DFT results

formula & symmetry & case & functional & remark & V/N [Å^3/atom] & measured \\
\hline
monoclinic SSeSn & Cc, No. 9 & - & DFT-PBEsol & - & 28.9 & - \\
NiZnGeO4 & Pnma & - & PBE+U & - & 11.3 & - \\
c-BN & - & (001) biaxial strain, ε = -2% & CHGNet 0.3.0 (machine-learned potential) & - & 5.8 & unstrained BN (F-43m): volume 5.91 Å³/atom (diffraction) \\
orthorhombic barium titanium oxide (BaTiO₃) & Amm2, No. 38 & (001) biaxial strain, ε = +2% & rigid-ion Morse (force field) & doubtful & 13.2 & unstrained BaTiO3 (Amm2): volume 12.87 Å³/atom (diffraction) \\
hexagonal Hf₆WGa₂ intermetallic & P6̄2m, No. 189 & - & DFT-PBEsol & - & 19.6 & - \\
rhombohedral ordered Ta₀.₂₅Nb₀.₇₅N & R3̄m, No. 166 & pressure: 2.5 GPa & DFT-r2SCAN & - & 10.6 & - \\
trigonal Be₃Cd₃SSe₅ & P3m1, No. 156 & - & DFT-PBE & - & 22.6 & - \\
Ti2N2O & Cmc21 & - & DFT-PBE & - & 16.7 & - \\